DFT results

Task: estimate the r2SCAN+D3(BJ) result for the point defect Bi_Te in InGaSeTe (space group R3m) (site fraction 1/7).
Answer: length of lattice vector a 4.080 angstrom, unit cell dimension c 24.81 angstrom, average of the 3 shortest interatomic distances from the doping site 2.688 angstrom and relative variation of the volume per atom -0.530 %

Q: What does PBEsol give for HgZnSe2 (space group P3m1)?
A: The length of lattice vector a is 4.145 angstrom, the unit cell dimension c is 6.878 angstrom, the volumetric mass density is 6.880 g cm⁻³, the mean nearest-neighbor separation is 2.503 angstrom and the mean interatomic distance between selenium and its 4 nearest neighbouring atoms is 2.556 angstrom.

Task: estimate the PBEsol result for hcp scandium.
Answer: length of lattice vector a 3.277 angstrom, unit cell dimension c 5.082 angstrom, volumetric mass density 3.158 g cm⁻³, mean nearest-neighbor separation 3.168 angstrom and mean interatomic distance between scandium and its 12 nearest neighbouring atoms 3.223 angstrom
Experimentally, it has a = 3.31 Å (hcp) and a density of 2.99 g/cm³ (hex).

Q: What does rev-vdW-DF2 give for the point defect Cl_O (site 2 of 5) in ZnPb2SnO5 (space group P3m1) (site fraction 1/20)?
A: The length of lattice vector a is 3.401 angstrom, the unit cell dimension c is 15.29 angstrom, the average of the 3 shortest interatomic distances from the doping site is 2.809 angstrom and the relative variation of the volume per atom is 6.214 %.

Task: estimate the PBE result for epsilon-FeSi (space group P213).
Answer: length of lattice vector a 4.464 angstrom
When FeSi (P213) is measured, a = 4.49 Å (B20, powder, mechanically alloyed, formed alongside B2 Fe(Al,Si)).

Q: What does PBEsol give for Hf2Zr2C3N (space group R-3m)?
A: The length of lattice vector a is 3.265 angstrom, the unit cell dimension c is 31.95 angstrom, the volumetric mass density is 9.956 g cm⁻³, the mean nearest-neighbor separation is 2.279 angstrom and the shortest nearest-neighbor distance is 2.247 angstrom.

Task: estimate the PBEsol result for MgAg2GeTe4 (space group C2).
Answer: length of lattice vector a 8.916 angstrom, b 12.43 angstrom, unit cell dimension c 6.306 angstrom, volumetric mass density 5.528 g cm⁻³, mean nearest-neighbor separation 2.669 angstrom and mean interatomic distance between germanium and its 4 nearest neighbouring atoms 2.620 angstrom

Task: estimate the r²SCAN result for the point defect Sb_Te in Mg2SeTe (space group Pmn2_1) (site fraction 1/8).
Answer: length of lattice vector a 4.302 angstrom, b 7.733 angstrom, unit cell dimension c 7.145 angstrom, average of the 4 shortest interatomic distances from the doping site 2.807 angstrom and relative variation of the volume per atom 0.000 %

Task: estimate the PBE result for VTiO4 (space group Cmmm).
Answer: length of lattice vector a 6.518 angstrom, b 6.578 angstrom, unit cell dimension c 2.906 angstrom, volumetric mass density 4.340 g cm⁻³, mean nearest-neighbor separation 1.937 angstrom and mean interatomic distance between vanadium and its 6 nearest neighbouring atoms 1.940 angstrom

Q: What does LDA give for WMo2C3 (space group P-6m2)?
A: The length of lattice vector a is 2.879 angstrom and the unit cell dimension c is 8.394 angstrom.

Q: What does PBE give for the point defect In_Si (site 2 of 2) in LaSi2TaO8 (space group I-4m2) (site fraction 1/6)?
A: The length of lattice vector a is 6.846 angstrom, the unit cell dimension c is 6.634 angstrom, the average of the 4 shortest interatomic distances from the doping site is 2.111 angstrom and the relative variation of the volume per atom is 7.286 %.

Q: What does PBE give for InAlN2 (space group P3m1)?
A: The length of lattice vector a is 3.336 angstrom and the unit cell dimension c is 5.500 angstrom.

Q: What does PBEsol give for TaNbAsP (space group Imm2)?
A: The length of lattice vector a is 3.361 angstrom, the b is 3.389 angstrom, the unit cell dimension c is 11.46 angstrom, the volumetric mass density is 9.659 g cm⁻³, the mean nearest-neighbor separation is 2.541 angstrom and the shortest nearest-neighbor distance is 2.513 angstrom.

Q: What does PBE give for the point defect Ti_Y in LiYS2 (space group R-3m) (25% Ti-doped)?
A: The length of lattice vector a is 3.814 angstrom, the unit cell dimension c is 18.45 angstrom, the average of the 6 shortest interatomic distances from the doping site is 2.564 angstrom and the relative variation of the volume per atom is -5.086 %.

Q: What does PBE give for the point defect Ti_Nb in TaNbO5 (space group P1) (site fraction 1/4)?
A: The length of lattice vector a is 3.862 angstrom, the b is 3.926 angstrom, the unit cell dimension c is 6.794 angstrom, the average of the 6 shortest interatomic distances from the doping site is 2.008 angstrom and the relative variation of the volume per atom is -0.791 %.

Task: estimate the PBEsol result for ThO2 (space group I4/mmm) (under -2% of biaxial strain in the (001) plane).
Answer: length of lattice vector a 3.854 angstrom and unit cell dimension c 5.630 angstrom

Task: estimate the PBEsol result for the point defect Fe_Cu (next to 12 Cu) in tricopper germanide (Cu3Ge) (space group P-6m2) (16.7% Fe-doped).
Answer: length of lattice vector a 2.680 angstrom, unit cell dimension c 8.277 angstrom, average of the 12 shortest interatomic distances from the doping site 2.615 angstrom and relative variation of the volume per atom 0.107 %

Task: estimate the r²SCAN result for GaAlN2 (space group P3m1).
Answer: length of lattice vector a 3.135 angstrom and unit cell dimension c 15.37 angstrom

Q: What does PBE give for K5Cl4Br (space group R-3m)?
A: The length of lattice vector a is 4.557 angstrom, the unit cell dimension c is 55.87 angstrom, the volumetric mass density is 2.069 g cm⁻³, the mean nearest-neighbor separation is 3.213 angstrom and the shortest nearest-neighbor distance is 3.202 angstrom.

Q: What does PBE give for columbium carbide (NbC) (space group F-43m)?
A: The length of lattice vector a is 4.836 angstrom, the volumetric mass density is 6.161 g cm⁻³, the mean nearest-neighbor separation is 2.094 angstrom and the shortest nearest-neighbor distance is 2.094 angstrom.
Experiment gives NbC (Fm-3m) a density of 7.6 g/cm³ (given as specific gravity).

Q: What does r²SCAN give for Ta3NbC4 (space group Cmmm)?
A: The length of lattice vector a is 6.313 angstrom, the b is 8.946 angstrom and the unit cell dimension c is 3.157 angstrom.

Task: estimate the PBEsol result for In substituting for Ti in PbTiO3 (space group Cmm2) (under -0.5% of biaxial strain in the (110) plane, 16.7% In).
Answer: length of lattice vector a 5.453 angstrom, b 5.570 angstrom, unit cell dimension c 4.172 angstrom, average of the 5 shortest interatomic distances from the doping site 2.101 angstrom and relative variation of the volume per atom 1.357 %

Task: estimate the PBEsol result for Ta2NbWC4 (space group P3m1).
Answer: length of lattice vector a 3.110 angstrom and unit cell dimension c 10.53 angstrom

Task: estimate the r²SCAN result for ZrTa2C3 (space group P-3m1).
Answer: length of lattice vector a 3.212 angstrom and unit cell dimension c 15.75 angstrom

Q: What does PBEsol give for rock salt barium monoselenide?
A: The length of lattice vector a is 6.565 angstrom, the volumetric mass density is 5.077 g cm⁻³, the mean nearest-neighbor separation is 3.283 angstrom and the shortest nearest-neighbor distance is 3.283 angstrom.
In the lab, it shows a = 6.633 Å (cubic) and a density of 5.02 g/cm³ (cubic, 298 K).

Task: estimate the r2SCAN+D3(BJ) result for HfSnSSe3 (space group P3m1).
Answer: length of lattice vector a 3.744 angstrom and unit cell dimension c 12.27 angstrom

Task: estimate the r²SCAN result for magnesium titanium trioxide (MgTiO3) (space group P-1).
Answer: length of lattice vector a 3.165 angstrom, b 5.809 angstrom and unit cell dimension c 6.573 angstrom

Task: estimate the PBE result for P substituting for O in delafossite PdCoO2 (space group R-3m) (1 in 14).
Answer: length of lattice vector a 2.888 angstrom, unit cell dimension c 18.16 angstrom, average of the 4 shortest interatomic distances from the doping site 2.088 angstrom and relative variation of the volume per atom 3.678 %

Task: estimate the PBE result for magnesium silicon nitride (MgSiN2) (space group P3m1).
Answer: length of lattice vector a 3.108 angstrom and unit cell dimension c 5.303 angstrom

Task: estimate the r²SCAN result for the point defect Se_Te in SnGeSTe (space group R3m) (site fraction 1/7).
Answer: length of lattice vector a 4.107 angstrom, unit cell dimension c 21.88 angstrom, average of the 3 shortest interatomic distances from the doping site 2.624 angstrom and relative variation of the volume per atom -0.947 %

Q: What does PBEsol give for CdHgSTe (space group R3m)?
A: The length of lattice vector a is 4.364 angstrom and the unit cell dimension c is 21.48 angstrom.

Task: estimate the PBEsol result for In4P3Sb (space group I-42m).
Answer: length of lattice vector a 6.035 angstrom and unit cell dimension c 12.03 angstrom